InGa5AlSb7 in No. 160 by DFT-PBE => volume 30.9 Å^3/atom
Mn3FeGe4 in No. 146 by MACE-MPA-0 (machine-learned potential) => volume 13.4 Å^3/atom
Si2N2O in Cmc21 by MACE-MPA-0 (machine-learned potential) => volume 12.2 Å^3/atom [lab value: volume = 11.70 Å³/atom (diffraction)]
Co3Cu4 in No. 166, +2% biaxial strain in the (0001) plane by PET-OMat-S (machine-learned potential) => volume 11.7 Å^3/atom
wurtzite HgTe in P63mc, at 0.5 GPa by AM05 => volume 34.8 Å^3/atom [lab value: HgTe (F-43m) at ambient pressure: volume = 34.01 Å³/atom (diffraction)]
Zn2GaIn3O8 in No. 166, +1.2% biaxial strain in the (0001) plane by DFT-r2SCAN => volume 12.4 Å^3/atom
α-alumina by rigid-ion Morse (force field) => volume 8.3 Å^3/atom [lab value: volume = 8.47 Å³/atom (diffraction)]
GeSi2 in No. 156, +2% uniaxial strain along [0001] by PET-MAD-S 1.6 (machine-learned potential) => volume 21.2 Å^3/atom
RbMnP3O9 in No. 146 by PBE+U => volume 17.0 Å^3/atom
In2Ga3AlP6 in No. 8, +3% uniaxial strain along [010] by PET-OMAD-S (machine-learned potential) => volume 22.1 Å^3/atom
HfSiGe2 in No. 115 by DFT-PBEsol => volume 24.5 Å^3/atom
B11 ZrAg by MACE-MPA-0 (machine-learned potential) (remark: doubtful: it relaxed to a cell whose proportions differ from the given one's by over 8%) => volume 20.1 Å^3/atom [lab value: volume = 19.85 Å³/atom (diffraction)]
NbRuCuAl in No. 47, +2.4% biaxial strain in the (001) plane by DFT-PBEsol => volume 14.7 Å^3/atom
Pb5S3Te2 in R-3m, -0.8% biaxial strain in the (0001) plane by MACE-MPA-0 (machine-learned potential) => volume 30.2 Å^3/atom
TiGeO4 in No. 216, at 3 GPa by MACE-MPA-0+D3(BJ) (machine-learned potential) => volume 22.3 Å^3/atom
Ba2CaWS6 in I4/m, -3% biaxial strain in the (001) plane by DFT-PBE => volume 24.4 Å^3/atom
Co9PtNi2 in No. 123 by EAM (force field) => volume 11.3 Å^3/atom
RuAl2 in No. 139 by PET-OMat-S (machine-learned potential) => volume 14.0 Å^3/atom
Hf3Zr3N4O6 in No. 8, +2% uniaxial strain along [010] by DFT-PBE => volume 14.4 Å^3/atom
FeNi3 in No. 65 by PW91 => volume 11.1 Å^3/atom [lab value: FeNi3 (Pm-3m): volume = 11.14 Å³/atom (diffraction)]
BaCaZr2O6 in No. 65 by DFT-PBE => volume 14.5 Å^3/atom
C in Fd-3m, +1% biaxial strain in the (001) plane by AIREBO (force field) => volume 5.7 Å^3/atom [lab value: unstrained C (Fd-3m): volume = 5.67 Å³/atom (diffraction)]
Nb3Si in No. 82, -1.5% biaxial strain in the (001) plane by SevenNet-0 (machine-learned potential) => volume 17.0 Å^3/atom [lab value: unstrained Nb3Si (Pm-3m): volume = 18.79 Å³/atom (diffraction)]
ordered Si3.5Ge0.5C3 in No. 160, at 4 GPa by DFT (LDA) => volume 11.4 Å^3/atom